Computed values

| formula | space group | case | functional | remark | result | expt. |
|---|---|---|---|---|---|---|
| PrB6 | No. 221 | - | MACE-MPA-0 (machine-learned potential) | not the ground state; without LO-TO splitting | ω_max(Γ) 1245 cm^-1 | - |
| 1T-HfS2 | - | sheared by +2.25% between the [1-100] and [0001] axes | PBE0 | - | theoretical E_g 2.47 eV | unstrained HfS2 (P-3m1): band gap = 2.02 eV (300 K, transmittance and thermoreflectance) |
| WTaSi4 | No. 67 | - | PET-OMAD-S (machine-learned potential) | - | ΔH_f -0.47 eV atom⁻¹ | - |
| Ga4AlNAs4 | No. 160 | - | GFN1-xTB (tight binding) | - | mean atomic volume 21.3 Å^3/atom | - |
| TiNbCo4Al2 | No. 115 | -0.5% isotropic strain within the (001) plane | DFT-PBE | - | out-of-plane strain ε_⊥ for the (001) orientation 0.533 % | - |
| Zn2SSe | No. 115 | -1.5% [100] uniaxial strain, lateral dimensions fixed | DFT-PBEsol | - | theoretical smallest valence-to-conduction band gap at the same k-point 1.541 eV | - |
| Sr2TiSnO6 | No. 87 | - | DFT-PBE | - | ρ_calc 5.601 g/cm^3; mean nearest-neighbour distance 2.117 Å; lattice parameter along the a axis 5.655 Å; c-axis lattice parameter 8.117 Å; mean Sn-site bond distance (CN = 6) 2.078 Å | - |
| B2 ScAl | - | - | optB86b-vdW | - | mean atomic volume 19.0 Å^3/atom | - |
| ZrGeO4 | P-4m2 | - | DFT (LDA) | - | mean atomic volume 10.2 Å^3/atom | ZrGeO4 (I41/a): volume = 10.41 Å³/atom (diffraction) |
| Mg2Zn3O5 | No. 8 | -1.5% isotropic strain within the (001) plane | AM05 | doubtful | harmonic average of the effective mass of holes over crystal directions 0.751 mₑ | - |
| CuInSn | No. 107 | - | r2SCAN+D3(BJ) | doubtful: it includes the strain energy of another functional's geometry | ΔH_f 0.15 eV atom⁻¹ | - |
| HfW2S3Se3 | - | sheet, +1% biaxial strain in its plane | DFT-PBEsol | - | minimum optical phonon frequency ω_min at the Γ point (imaginary modes negative) 60.89 cm^-1 | - |
| Ni4GeSi3 | Pm | - | PET-OMat-S (machine-learned potential) | - | bulk modulus 156 GPa | - |
| PbSnZnSe3 | P3m1 | - | DFT-PBEsol | doubtful: it includes the strain energy of another functional's geometry | ΔH_f -0.42 eV atom⁻¹ | - |
| Bi2O3 | No. 164 | - | MS2 | doubtful: it includes the strain energy of another functional's geometry | energy difference ΔE with respect to the P21/c phase 88.58 meV atom⁻¹ | - |
| CaZnO2 | R3m | - | DFT-PBEsol | - | minimum optical phonon frequency ω_min at the Γ point (imaginary modes negative) 83.68 cm^-1 | - |